Computed values

At the PET-OMat-S (machine-learned potential) level, Ce3ZrO8 (C2/c) (+2.4% biaxial strain in the (010) plane) shows a mean atomic volume of 13.7 Å3/atom. According to PET-OMat-S (machine-learned potential), hexagonal K3ClBr2 (P-6m2, No. 187) has a mean atomic volume of 36.1 Å3/atom. According to SevenNet-l3i5 (machine-learned potential), WGeSi (Cm) has a mean atomic volume of 14.6 Å3/atom. At the PET-OMat-S (machine-learned potential) level, cubic Sn3As2 (Pn-3m, No. 224) (under 1 GPa pressure) shows a mean atomic volume of 30.8 Å3/atom. At the LDA level, RbKS3 (Cmc21) (+3% uniaxial strain along [001]) shows a mean atomic volume of 26.0 Å3/atom. At the PET-OMAD-S (machine-learned potential) level, hexagonal Ti4CoAlN2 (P-6m2, No. 187) shows a mean atomic volume of 12.0 Å3/atom. At the GFN1-xTB (tight binding) level, Si3Ge2Sn (Imm2) (+1.2% biaxial strain in the (001) plane) shows a mean atomic volume of 24.5 Å3/atom. At the LAK level, hexagonal HfTiB4 (P6/mmm, No. 191) (uniaxial [0001] strain of +2.4%) shows a mean atomic volume of 9.5 Å3/atom. According to GFN1-xTB (tight binding), orthorhombic AlW6 (Fmmm, No. 69) has a mean atomic volume of 16.8 Å3/atom. At the r²SCAN level, CdZnSeTe (P3m1) (+2.4% uniaxial strain along [11-20]) shows a mean atomic volume of 29.0 Å3/atom. According to PBE+D3(BJ), hexagonal tungsten disulfide (WS2) (P6_3/mmc, No. 194) (+1.6% biaxial strain parallel to (0001)) has a mean atomic volume of 17.9 Å3/atom. Measurements on unstrained WS2 (P63/mmc) find a volume of 17.68 Å³/atom (diffraction). At the PET-MAD-S 1.6 (machine-learned potential) level, scandium aluminate perovskite (Pnma, No. 62) shows a mean atomic volume of 9.3 Å3/atom. As measured, it has a volume of 9.30 Å³/atom (diffraction). According to r²SCAN, orthorhombic NbZrV2Si4 (Pmm2, No. 25) (under 4 GPa pressure) has a mean atomic volume of 14.8 Å3/atom. At the PBEsol+D3(BJ) level, Al2Te3 (R3) shows a mean atomic volume of 29.2 Å3/atom. At the vdW-DF-C09 level, cubic CuCo5Te8 (F-43m, No. 216) shows a mean atomic volume of 21.2 Å3/atom. According to PET-OMAD-S (machine-learned potential), rock-salt rubidium iodide (Fm-3m, No. 225) (under 4.5 GPa pressure) has a mean atomic volume of 38.6 Å3/atom. In the lab, RbI (Fm-3m) at ambient pressure shows a volume of 49.21 Å³/atom (diffraction). At the LDA level, trigonal CdZnSe2 (P3m1, No. 156) shows a mean atomic volume of 24.2 Å3/atom. According to GFN1-xTB (tight binding), tetragonal Ge3C (P-4m2, No. 115) has a mean atomic volume of 18.3 Å3/atom. According to PET-OMat-S (machine-learned potential), tetragonal PbGeSeTe (P4/mmm, No. 123) has a mean atomic volume of 29.7 Å3/atom. At the PBE level, hexagonal Cu6GaBi (P-6m2, No. 187) (-0.5% biaxial strain parallel to (0001)) shows a mean atomic volume of 14.6 Å3/atom. At the PBEsol level, Ag9CuIn2Sn4 (Cm) (+3% uniaxial strain along [100]) shows a mean atomic volume of 19.1 Å3/atom. According to SevenNet-0 (machine-learned potential), trigonal MgZnSSe (P3m1, No. 156) (under 1.5 GPa pressure) has a mean atomic volume of 22.8 Å3/atom. According to rev-vdW-DF2, orthorhombic ScBN2 (Cmm2, No. 35) has a mean atomic volume of 13.3 Å3/atom. At the AM05 level, TaNbP4 (Cm) (+3.6% uniaxial strain along [100]) shows a mean atomic volume of 15.8 Å3/atom. According to PET-OMat-S (machine-learned potential), monoclinic Ge2Sb2Se5 (Cm, No. 8) has a mean atomic volume of 27.2 Å3/atom. According to PET-OMat-S (machine-learned potential), rhombohedral GeSi3 (R3m, No. 160) (uniaxial [0001] strain of +2.4%) has a mean atomic volume of 21.5 Å3/atom. At the PBEsol level, tetragonal Sr2ZrTiO6 (P4mm, No. 99) shows a mean atomic volume of 13.0 Å3/atom. According to r²SCAN, orthorhombic calcium iodide (CaI2) (Pnnm, No. 58) has a mean atomic volume of 41.8 Å3/atom. At the PBE level, monoclinic Hf4ZrO10 (C2/m, No. 12) shows a mean atomic volume of 10.9 Å3/atom. According to revPBE, trigonal NbWMo (P3m1, No. 156) has a mean atomic volume of 16.7 Å3/atom. According to PBE, trigonal Ta2TiC3 (P-3m1, No. 164) (uniaxial [0001] strain of -2.4%) has a mean atomic volume of 10.8 Å3/atom. According to LDA, orthorhombic KCuZrS3 (Cmcm, No. 63) (-1% biaxial strain parallel to (100)) has a mean atomic volume of 19.5 Å3/atom.